According to DFT-r2SCAN, KBiO2 in P3121 has an average volume per atom of 17.7 Å^3/atom. Experiment gives KBiO2 (C2/c) a volume of 18.92 Å³/atom (diffraction).
At the DFT-PBE level, tetragonal Ti-Cu compound Ti₂Cu in No. 139 shows an average volume per atom of 15.5 Å^3/atom.
According to DFT-r2SCAN, tetragonal calcium bismuth fluoride (CaBi₂F₈) in No. 139 has an average volume per atom of 15.7 Å^3/atom.
At the DFT-r2SCAN level, orthorhombic lithium copper oxide (LiCuO) in No. 67 shows an average volume per atom of 10.1 Å^3/atom. In the lab, LiCuO (I4/mmm) shows a volume of 11.50 Å³/atom (diffraction).
At the DFT-r2SCAN level, monoclinic ordered Cs₀.₅Na₀.₅Sn in No. 14 (no spin) shows an average volume per atom of 39.5 Å^3/atom.
According to HSE06+D3, rhombohedral rubidium tin fluoride (RbSnF₃) in No. 160 has an average volume per atom of 21.0 Å^3/atom. In the lab, RbSnF3 (P21/c) shows a volume of 20.64 Å³/atom (296 K, diffraction).
According to DFT-r2SCAN, hexagonal lithium yttrium copper germanide (LiY₂CuGe₂) in No. 187 has an average volume per atom of 19.4 Å^3/atom.
According to r2SCAN+rVV10, orthorhombic cesium cadmium tin arsenide (Cs₂Cd₃SnAs₄) in No. 72 has an average volume per atom of 29.7 Å^3/atom.
According to optB86b-vdW, triclinic RuBr₂Cl₆ in No. 2 has an average volume per atom of 27.1 Å^3/atom.
According to DFT-r2SCAN, orthorhombic lanthanum gadolinium oxide in No. 62 has an average volume per atom of 15.8 Å^3/atom.
At the DFT-PBE level, hexagonal magnesium vanadium boride (Mg₂VB₆) in No. 191 shows an average volume per atom of 8.8 Å^3/atom.
At the DFT-r2SCAN level, trigonal cobalt beryllium silicide (Co₄Be₁₁Si₃) in No. 156 shows an average volume per atom of 8.5 Å^3/atom.